DFT results

compound & space group & case & functional & remark & result & experimental value \\
\hline
Ta2Se5 (tantalum selenide) & #59 & - & rev-vdW-DF2 & - & theoretical E_gap 0.81 eV & - \\
Rh-Ir-Al compound Rh3IrAl4 & #123 & - & DFT-r2SCAN & - & cell length a 2.980 Å; c-axis length 11.94 Å; D_calc 9.537 g/cm^3; average nearest-neighbor distance 2.579 Å; smallest first-neighbour distance of rhodium 2.575 Å; largest Rh–ligand distance in the first coordination shell 2.581 Å & - \\
Mo-Ni compound MoNi4 & #87 & biaxially strained by -2% in the (110) plane & PET-OMAD-S (machine-learned potential) & - & volume per atom 11.0 Å³ per atom & unstrained MoNi4 (I4/m): volume 11.66 Å³/atom (diffraction) \\
MoIr3Co2 & P-6m2 & - & DFT-r2SCAN & - & magnetic moment 0.75 μB per atom & - \\
LaCoGe3 & I4mm & - & MS-B86bl & - & volume per atom 18.3 Å³ per atom & volume 18.67 Å³/atom (diffraction) \\
TiVMn2S8 & P-1 & P-1 order with 33% unlike pairs & DFT-HSE06 & - & DOS within ~0.4 eV of EF 0.081 states/eV per atom; spin polarization P close to the Fermi level 72.09 %; maximum spin magnetic moment on a single atom 3.376 Bohr magnetons & - \\
cassiterite (tin dioxide) & - & biaxially strained by -3% in the (100) plane & r2SCAN+rVV10 & - & hole eff. mass (directional harmonic avg.) 1.834 m_0; E_strained − E_unstrained 19.13 meV/atom; average in-plane stress (tensile positive) -8.468 GPa & - \\
Y2Co2CSn2 & #12 & - & PET-OMat-S (machine-learned potential) & - & volume per atom 18.7 Å³ per atom & - \\
NpO2F2 & R-3m & - & BEEF-vdW & - & maximum spin magnetic moment on a single atom 1.107 Bohr magnetons & - \\
PbBi2Te2Se2 & #10 & under uniaxial strain of -1.5% in the [100] direction & DFT-HSE06 & - & theoretical E_gap 0.74 eV & - \\
Ga4SeS3 & Pm & - & r2SCAN+D3(BJ) & - & volume per atom 22.3 Å³ per atom & - \\
Au2In2Sb & P3m1 & - & DFT-PBEsol & - & DOS within ~0.2 eV of EF 0.402 states/eV per atom & - \\
HfNbGe2 (hafnium niobium germanide) & #187 & at 5 GPa & DFT (LDA) & - & R(589 nm) 43.65 %; 589 nm refractive index 3.380; k at 589 nm 2.192; 193 nm refractive index 1.790; k at 193 nm 1.952 & - \\
Pb3Ti2SnO9 (lead titanium tin oxide) & #8 & under uniaxial strain of -1.5% in the [001] direction & DFT-r2SCAN & - & theoretical Eg (direct) 2.978 eV & - \\
Ta2Cr2AlC3 & P63/mmc & -1% biaxial strain in the (0001) plane & DFT-r2SCAN & - & DOS within ~0.4 eV of EF 0.234 states/eV per atom; spin polarization P close to the Fermi level 8.70 %; maximum spin magnetic moment on a single atom 1.684 Bohr magnetons & - \\
V-Zn compound V8Zn & #139 & under uniaxial strain of -0.5% in the [100] direction & BEEF-vdW & doubtful: the average over energy may be far from the value at the Fermi level itself, and can even change the other way & DOS within ~0.2 eV of EF 1.269 states/eV per atom & - \\
CS2 & P42/mnm & - & optB88-vdW & doubtful & me* 1.20 m_0 & - \\
Mg6WO8 (magnesium tungsten oxide) & #225 & - & DFT-PBEsol & - & ΔEf -2.50 eV per atom & - \\
Al7P6Sb & #8 & under uniaxial strain of +1.5% in the [010] direction & PET-OMat-S (machine-learned potential) & - & volume per atom 22.1 Å³ per atom & - \\
Ba3FeSn2O9 (barium iron tin oxide) & #164 & at 2.5 GPa & DFT-HSE06 & - & maximum spin magnetic moment on a single atom 3.803 Bohr magnetons & - \\
Ba2CuO3 & Immm & -2.4% biaxial strain in the (001) plane, other dimensions held & DFT-r2SCAN & - & average nearest-neighbor distance 2.185 Å; smallest first-neighbour distance of copper 1.925 Å; largest Cu–ligand distance in the first coordination shell 2.009 Å & - \\
MgCd7S5Se3 & P3m1 & - & DFT-r2SCAN & - & D_calc 4.748 g/cm^3; average nearest-neighbor distance 2.549 Å; cell length a 4.213 Å; c-axis length 27.49 Å; average nearest-neighbor distance at the 4-coordinate Cd site 2.586 Å & - \\
Fr3KBrCl3 & #38 & - & DFT-HSE06 & - & ΔEf -1.96 eV per atom & - \\
As2S2Se & #166 & - & DFT (LDA) & doubtful: the gap is so narrow that the bands may be inverted & me* 0.14 m_0 & - \\